Li (Im-3m) (+1.6% biaxial strain in the (001) plane, other dimensions held) was studied in PBEsol, where its mean nearest-neighbour (NN) spacing equals 3.006 Å, its minimum first-shell distance around Li equals 3.006 Å and its longest Li bond length in the first coordination shell equals 3.006 Å.
rutile-type ruthenium dioxide (uniaxial strain ∥ [110]: +2.25%) was studied in LDA, where its atomic volume equals 10.2 Å³ per atom. Experimentally, unstrained RuO2 (P42/mnm) has a volume of 10.45 Å³/atom (diffraction).
Sr2PbO3 (No. 71) was studied in r2SCAN, where its atomic volume equals 17.5 Å³ per atom.
Zr2RuC (No. 194) was studied in PBEsol, where its bulk resistivity at room temperature equals 63.4 μΩ·cm.